[DFT-PBEsol] Ti2FeCoSb2 in R3m, no. 160: cell volume per atom = 16.6 Å^3/atom
[SOGGA] Y4Au2ZnGa in R-3m, no. 166: cell volume per atom = 22.1 Å^3/atom
[rev-vdW-DF2] ZrAs2O6F2 in P-3m1, +1.2% uniaxial strain along [0001]: cell volume per atom = 15.2 Å^3/atom
[DFT (LDA)] IrSn2 in Fm-3m, no. 225, -1.5% biaxial strain parallel to (110): cell volume per atom = 20.9 Å^3/atom [observed: unstrained IrSn2 (Fm-3m): volume = 21.22 Å³/atom (diffraction)]
[DFT-r2SCAN] MnP-type VS, uniaxially strained by +0.8% along [100]: cell volume per atom = 13.5 Å^3/atom [observed: unstrained VS (Pnma): volume = 14.11 Å³/atom (diffraction)]
[MACE-MPA-0 (machine-learned potential)] MgZn2Te3 in Cc, no. 9: cell volume per atom = 31.4 Å^3/atom
[DFT-r2SCAN] Rh5CoAl6 in Cmmm, no. 65: cell volume per atom = 12.9 Å^3/atom
[rev-vdW-DF2] Mo3VS8 in P-6m2, no. 187, under 4.5 GPa pressure: cell volume per atom = 16.4 Å^3/atom